DFT results

HSE06+BSE gives monoclinic Sc2Ca2O5 in C2/m a binding energy Eb of the lowest-energy direct exciton of 0.689 eV, a lowest bright exciton energy of 4.551 eV and a RI at 589 nm (incl. excitons) of 2.022.

MACE-MPA-0 (machine-learned potential) predicts that In3Se2S2 in C2/m has an enthalpy of formation of -0.5 eV/atom.

WC predicts that tetragonal NiLaO3 in P4/mbm has a magnetic moment of 0.1 μ_B/atom.

HSE06+D3(BJ) gives monoclinic C2As2F12N2Te4 in P21/c (pressurized to 2 GPa) a computed Eg^dir of 2.074 eV.

PBEsol+DMFT predicts that PdS2O5 in C2/c (+1.2% biaxial strain in the (010) plane) has a largest long-lived d-shell local moment in the paramagnetic state of 0.000 μ_B and a largest unscreened (instantaneous) d-shell local moment of 0.793 μ_B.

SevenNet-l3i5 (machine-learned potential) predicts that tetragonal NbTa4C5 in I4/m has a bulk modulus of 321 GPa.

r2SCAN0 gives tetragonal HgLiFrSe2 in I-4m2 a computed Eg^dir of 2.436 eV and a median photon energy of the optical transitions of 6.891 eV.

MACE-MPA-0 (machine-learned potential) gives hexagonal Al3AgNiPtZr3 in P-62c a mean atomic volume of 18 A^3/atom.

mBEEF gives monoclinic IrMnO4 in P2/m (remark: doubtful) a DOS within ~0.2 eV of EF of 0.363 states/eV per atom, a near-EF spin polarization of 58.16 % and a maximum site-projected spin moment of 3.003 μ_B.

PBEsol predicts that cubic PtCuMnMg in F-43m (remark: not the ground state) has a mean atomic volume of 14 A^3/atom.

Experimentally, unstrained TaO2 (I41/a) has a volume of 11.31 Å³/atom (diffraction). PBEsol gives rutile-type tantalum dioxide (+2.25% strain applied along the [100] axis) a mean atomic volume of 12 A^3/atom.

PBEsol gives Sc2GeSe in Pmmn a DOS within ~0.4 eV of EF of 0.271 states/eV per atom.

PET-MAD-S 1.6 (machine-learned potential) predicts that orthorhombic W4TaZrTi2Si4 in Amm2 (cell parameters taken from Hf2ZrTaW4Si4) has a bulk modulus of 176 GPa.

Measurements on unstrained AgAuCl4 (C2/c) find a volume of 24.88 Å³/atom (diffraction). r2SCAN+D3(BJ) gives monoclinic AgAuCl4 (silver tetrachloroaurate) in C2/m (+3% strain applied along the [001] axis) a mean atomic volume of 26 A^3/atom.

HSE06 gives PbCdSnS3 in Imm2 a computed Eg^dir of 1.323 eV.

PBEsol predicts that monoclinic Bi2CuLiSe4 in P2/m has a mean atomic volume of 22 A^3/atom.

HSE06 gives orthorhombic HCl (hydrogen chloride) in Pnma (pressurized to 1.5 GPa) a computed energy gap of 7.3 eV.

PBEsol predicts that Ta8Ru3Zn in P4/mmm (on the lattice of Zr8Ru3Zn) has a mean distance to the closest neighbouring atom of 2.872 angstrom and an avg. 1NN shell distance (Ta site) of 3.086 angstrom.

LDA gives FeCoB2 in Amm2 (+2% biaxial strain in the (100) plane) a DOS within ~0.2 eV of EF of 0.653 states/eV per atom, an average electron speed at the Fermi level of 2.115 10⁵ m/s, a near-EF spin polarization of -36.53 % and a maximum site-projected spin moment of 1.161 μ_B.

SevenNet-0 (machine-learned potential) predicts that trigonal PtRbO6I in P-31c has a G_Hill of 18.41 GPa, an isotropic Young's modulus in the Voigt–Reuss–Hill (VRH) scheme of 48.70 GPa, a highest zone-center phonon frequency of the computed cell of 604.6 cm-1, a relative energy E_rel (reference: P312 ordering) of 0.209 meV atom⁻¹, a Poisson's ratio (Voigt–Reuss–Hill average) of 0.323 and a vL (polycrystal) of 3.612 km/s.

AM05 predicts that monoclinic NbAlSc2O7 in C2/m (ordering with C2/m symmetry, 100% of pairs unlike) (remark: doubtful: it includes the strain energy of another functional's geometry) has a relative energy E_rel (reference: Cm ordering) of 7.854 meV atom⁻¹.

MACE-MPA-0 (machine-learned potential) gives tetragonal GaNi3Co4 in I4/mmm an elastic stiffness constant C44 of 116.3 GPa, a Poisson's ratio (Voigt–Reuss–Hill average) of 0.305, a vL (polycrystal) of 5.853 km/s, a polycrystalline transverse sound velocity of 3.099 km/s and a Debye characteristic temperature from elastic data of 460.0 K.

r2SCAN gives rhodochrosite (manganese(II) carbonate) in R-3c (+2% strain applied along the [0001] axis) (remark: doubtful) a directional harmonic mean hole mass ⟨1/mh*⟩⁻¹ of 3.583 m_e.

In the lab, unstrained NbCuO3 (C2/m) shows a smallest direct gap of 2.09 eV (powder, diffuse reflectance). PBEsol predicts that monoclinic NbCuO3 in C2/m (+0.5% strain applied along the [001] axis) has a computed Eg^dir of 1.154 eV.